DFT results

- Al2Ni9Ge [P4/mmm]: GGA-PBEsol (remark: doubtful) density of electronic states g(E) within roughly 0.4 eV on either side of the Fermi level 0.773 states/eV per atom, spin polarisation of the electronic states near the Fermi level -23.22 %
- Fe4LaP12 [Im-3]: RPBE (remark: doubtful) density of electronic states g(E) within roughly 0.4 eV on either side of the Fermi level 0.293 states/eV per atom
- Al5Nb [P6_322]: PW91 (remark: doubtful) density of electronic states g(E) within roughly 0.4 eV on either side of the Fermi level 0.502 states/eV per atom
- Ta3CaBa2O9 [P4/mmm]: GGA-PBE (remark: doubtful) density of electronic states g(E) within roughly 0.4 eV on either side of the Fermi level 0.225 states/eV per atom
- V3Ta5N8 [Fmm2], shear strain of +2.25% between the [001] and [100] directions: r²SCAN density of electronic states g(E) within roughly 0.4 eV on either side of the Fermi level 0.094 states/eV per atom, E(ε) − E(0) 3.786 meV/atom, tangential stress 5.359 GPa
- Pt2CoFe9 [P2/m], shear strain of +3.6% between the [001] and [010] directions: r²SCAN density of electronic states g(E) within roughly 0.4 eV on either side of the Fermi level 0.513 states/eV per atom, spin polarisation of the electronic states near the Fermi level -50.74 %, maximum spin magnetic moment on a single atom 3.028 μ_B
- Al10Ni3Rh2 [P4/mmm]: revPBE density of electronic states g(E) within roughly 0.4 eV on either side of the Fermi level 0.415 states/eV per atom
- WTa2C3 [C2/m]: GGA-PBEsol density of electronic states g(E) within roughly 0.4 eV on either side of the Fermi level 0.361 states/eV per atom, polycrystalline shear modulus in the Voigt-Reuss-Hill approximation 226.3 GPa, aggregate Young's modulus Y (VRH) 561.3 GPa
- ordered Ta0.5Nb0.5Te2 [P-3m1]: DFT-LDA density of electronic states g(E) within roughly 0.4 eV on either side of the Fermi level 0.582 states/eV per atom
- ordered Hf0.5Zr0.5NbO4 [Amm2], +1% biaxial strain parallel to (001): GGA-PBEsol (remark: doubtful: the average over energy may be far from the value at the Fermi level itself, and can even change the other way) density of electronic states g(E) within roughly 0.4 eV on either side of the Fermi level 0.562 states/eV per atom
- Mo2WTiSe6Te2 [Cm]: PBE+D3(BJ) density of electronic states g(E) within roughly 0.4 eV on either side of the Fermi level 0.370 states/eV per atom
- Fe2Sr3O5Cl2 [I4/mmm], in the Sr3Fe2O5Br2 lattice: PBE+D3(BJ) density of electronic states g(E) within roughly 0.4 eV on either side of the Fermi level 0.336 states/eV per atom, spin polarisation of the electronic states near the Fermi level -27.84 %, maximum spin magnetic moment on a single atom 3.309 μ_B; vs lab value: unstrained Fe2Sr3O5Cl2 (I4/mmm): ordered moment = 4.4 μB (for Fe, neutron powder diffraction at low temperature)